Computed values

r2SCAN meta-GGA run on ZrTiC2 (R-3m) finished: volume per atom = 11.6 A^3/atom
r²SCAN+rVV10 run on AgCuSe4Tl2 (I-4) finished: volume per atom = 26.9 A^3/atom
r2SCAN meta-GGA run on AlAu2Zn2 (Cmc2_1) finished: volume per atom = 16.4 A^3/atom
r2SCAN meta-GGA run on Al3LaPt2 (P6/mmm) finished: volume per atom = 18.6 A^3/atom
r2SCAN meta-GGA run on Na2O5SiZr (P2_1/c) finished: volume per atom = 12.6 A^3/atom [experiment: volume 12.52 Å³/atom (diffraction)]
r²SCAN+U run on CeO5V2 (Cmcm) finished: volume per atom = 11.5 A^3/atom
r2SCAN meta-GGA run on Ag7Ga2Mg3 (I4/mmm) finished: volume per atom = 17.3 A^3/atom
r2SCAN meta-GGA run on Ag2As2O7 (C2/c) finished: volume per atom = 14.5 A^3/atom
r2SCAN meta-GGA run on Au4Ga3La2Sb (P-4m2) finished: volume per atom = 21.9 A^3/atom
r²SCAN+rVV10 run on NaLiMnTe2 (P3m1) finished: volume per atom = 26.6 A^3/atom
r²SCAN+rVV10 run on C4H4Li2O6 (C2221) finished: volume per atom = 9.3 A^3/atom [experiment: volume 9.54 Å³/atom (120 K, diffraction)]
r2SCAN meta-GGA run on Na2CaHfSe4 (P2/m) finished: volume per atom = 24.4 A^3/atom
r2SCAN meta-GGA run on LiO4RbRu (P6_3) finished: volume per atom = 17.6 A^3/atom
r2SCAN meta-GGA run on CuFe2Rh3S8 (R3m) finished: volume per atom = 17.0 A^3/atom
r²SCAN+rVV10 run on Br12MoTl6 (P-1) finished: volume per atom = 32.0 A^3/atom
r2SCAN meta-GGA run on BrF6PPb (P1) finished: volume per atom = 16.9 A^3/atom
r2SCAN meta-GGA run on Ca2Pd3RhSn4 (P-4m2) finished: volume per atom = 21.9 A^3/atom
r²SCAN+rVV10 run on Cl4I2ReTl2 (C2/m) finished: volume per atom = 29.9 A^3/atom
r2SCAN meta-GGA run on AgBaCaSr2 (P4/mmm) finished: volume per atom = 48.2 A^3/atom
r2SCAN meta-GGA run on F3In (Pm-3m) finished: volume per atom = 17.7 A^3/atom [experiment: F3In (R-3c): volume 15.19 Å³/atom (diffraction)]
r2SCAN meta-GGA run on CaO8SrTc2 (I-4) finished: volume per atom = 13.8 A^3/atom
r²SCAN+U run on HfGeVO6 (P42nm) finished: volume per atom = 10.5 A^3/atom
r2SCAN meta-GGA run on Sc4Co2RuGa (R-3m) finished: volume per atom = 16.7 A^3/atom
r2SCAN meta-GGA run on Co2FeGe (P4/mmm) finished: volume per atom = 11.8 A^3/atom
r²SCAN+rVV10 run on AgGaTe2 (P2_1/c) finished: volume per atom = 29.4 A^3/atom [experiment: AgGaTe2 (I-42d): volume 29.51 Å³/atom (diffraction)]
r2SCAN meta-GGA run on CuS4Sb2 (Fd-3m) finished: volume per atom = 22.2 A^3/atom
r2SCAN meta-GGA run on Ag2CuPt (R3m) finished: volume per atom = 15.3 A^3/atom
r2SCAN meta-GGA run on AlCo3La3 (Cmcm) finished: volume per atom = 22.1 A^3/atom
r2SCAN meta-GGA run on Sc3Ni4 (R-3) finished: volume per atom = 14.9 A^3/atom
r²SCAN+rVV10 run on InSn2GeTe4 (P2/m) finished: volume per atom = 29.7 A^3/atom
r2SCAN meta-GGA run on Gd2HgO4 (C2/m) finished: volume per atom = 15.5 A^3/atom
r2SCAN meta-GGA run on MgCoNi14 (Amm2) finished: volume per atom = 10.8 A^3/atom